DFT results

We ran DFT-PBEsol on the neutral Cu vacancy (7-fold site) in Y₂Cu₂GeSn (P3m1) (vs. pure elements, 24 atoms/cell) and found that its energy of formation is 0.94 eV.

We ran MACE-MPA-0+D3(BJ) (machine-learned potential) on AuCuGa2O4 (P-6m2) and found that its elastic stiffness coefficient c44 is 26.16 GPa, its polycrystalline Poisson's ratio ν (Hill average) is 0.341, its aggregate compressional wave velocity VP is 4.952 km/s, its transverse sound velocity vt of the polycrystalline aggregate is 2.433 km/s and its ΘD (elastic) is 357.9 K.

When CuKH₂ (I4̄2d) is calculated with DFT-PBEsol, the elastic stiffness coefficient c33 is 45.66 GPa, the elastic stiffness coefficient c44 is 15.07 GPa, the polycrystalline Poisson's ratio ν (Hill average) is 0.299, the aggregate compressional wave velocity VP is 4.142 km/s, the transverse sound velocity vt of the polycrystalline aggregate is 2.219 km/s and the ΘD (elastic) is 313.0 K.

We ran N12 on a neutral Rh interstitial in YRhAu2 (I4/mmm) (36-atom cell) and found that its density of electronic states g(E) within roughly 0.4 eV on either side of the Fermi level is 0.446 states/eV per atom.

We ran DFT-HSE06 on the (110) surface of Y4AuAl3 (P4/mmm) (7.6 Å film) and found that its density of electronic states g(E) within roughly 0.2 eV on either side of the Fermi level is 0.688 states/eV per atom.

We ran DFT-r2SCAN on the (11-20) surface of ZrNbCGe (P-3m1) (4.9 Å film) and found that its density of electronic states g(E) within roughly 0.2 eV on either side of the Fermi level is 0.699 states/eV per atom.

We ran PET-OMat-S (machine-learned potential) on CrTi₂CN₂ (I4mm) (remark: not the ground state) and found that its Voigt–Reuss–Hill shear modulus is 146.6 GPa, its VRH Young's modulus is 365.4 GPa, its elastic stiffness coefficient c11 is 424.7 GPa, its elastic stiffness coefficient c12 is 169.3 GPa, its elastic stiffness coefficient c13 is 117.5 GPa and its elastic stiffness coefficient c33 is 506.8 GPa.

When a neutral Ag interstitial in HfAgKF₆ (P312) (vs. pure elements, 27 atoms/cell) is calculated with DFT-PBEsol, the energy of formation is 2.38 eV.

We ran DFT-HSE06 on the (100) surface of TeSe (P212121) (9.5 Å film) and found that its computed bandgap energy is 0.65 eV. Experimentally, bulk Se0.5Te0.5 (alloy, P3121) has an optical gap of 0.75 eV (approximate, nominal composition, optical absorption).

When Pb incorporated on the Ge sublattice (site 2 of 3) in ordered Sn₀.₁₂₅Ge₀.₇₅Si₀.₁₂₅ (I4̄) (1 of 24 replaced) is calculated with vdW-DF2 (remark: doubtful: it includes the strain energy of another functional's geometry), the energy of substitution is 0.81 eV.

We ran DFT-HSE06 on the (110) surface of ZnAgYLa (P4mm) (7.7 Å thick film) and found that its work function is 3.18 eV.

We ran HISS on Al incorporated on the Mo sublattice in scheelite-type calcium molybdenum oxide (12.5% Al doping) (remark: doubtful) and found that its computed largest energy gap near the Fermi level is 2.031 eV. In experiments on undoped CaMoO4 (tetragonal scheelite, I41/a), the band gap is 4.5 eV (single crystal, optical absorption).

We ran DFT-HSE06 on BaO₈Cl₂ (Fddd) and found that its a is 7.357 angstrom, its b-axis length is 11.75 angstrom and its lattice constant c is 14.57 angstrom. In experiments on it, a = 7.286, b = 11.688, c = 14.304 Å (298 K, diffraction, on the paper's own axes).

We ran DFT-PBEsol on a neutral Ga antisite on the Y site (8-fold site) in Ga₃Y₁₀As₃ (P6̄2m) (supercell size: 32 atoms) and found that its density of electronic states g(E) within roughly 0.4 eV on either side of the Fermi level is 0.757 states/eV per atom.

We ran DFT-r2SCAN on Ni incorporated on the Al sublattice (6-fold site) in Al₇Ag₂Y₃ (C2/m) (1 of 21 replaced) and found that its density of electronic states g(E) within roughly 0.4 eV on either side of the Fermi level is 0.417 states/eV per atom.

We ran DFT (LDA) on TaZrSeTe₃ (P3m1) and found that its density of electronic states g(E) within roughly 0.4 eV on either side of the Fermi level is 0.455 states/eV per atom.

When Nb4NiPdS8 (P-1) is calculated with WC (remark: doubtful: it includes the strain energy of another functional's geometry), the formation energy referenced to the C2/m phases of Nb₂PdS₄ and Nb₂NiS₄ is 8.607 meV per atom.

When CuLaO₃ (Pbcm) is calculated with r2SCAN+D3(BJ), the mean atomic volume is 13.8 Å³/atom. As measured, CuLaO3 (P4/mmm) has a volume of 11.59 Å³/atom (diffraction).

When Ta incorporated on the Sc sublattice in NiTiSc (Pnma) (1 of 8 replaced) is calculated with r2SCAN+SOC, the density of electronic states g(E) within roughly 0.4 eV on either side of the Fermi level is 0.725 states/eV per atom.

When Rb substituting for Ba in Ba2ZnSi2O7 (C2/c) (12.5% Rb) is calculated with PBEsol0 (remark: doubtful: the cell isn't fully relaxed), the computed largest energy gap near the Fermi level is 4.755 eV, the computed electronic gap between occupied and empty levels is 1.779 eV, the net spin magnetization integrated over the cell is 1 μ_B and the maximum atom-resolved spin moment is 0.474 μ_B.

We ran DFT-r2SCAN on Ag₃Au₂ (R3̄m) and found that its a is 2.916 angstrom, its lattice constant c is 35.37 angstrom, its ρ_calc is 13.73 g cm⁻³, its mean nearest-neighbor separation is 2.888 angstrom and its separation of the closest pair of atoms is 2.874 angstrom.

When the (101) surface of Ni₄CoFe₅ (P4/m) (8.9 Å thick film) is calculated with r2SCAN+rVV10, the magnetization M is 1.96 μB per atom.

We ran OFR2 on In substituting for Te in Te (P3121) (1 in 27) (remark: doubtful: it includes the strain energy of another functional's geometry) and found that its energy of substitution is -0.19 eV.

When a 2D sheet of CdAt₂ (R3̄m) (4 monolayers) is calculated with r2SCAN+rVV10, the computed bandgap energy is 1.96 eV.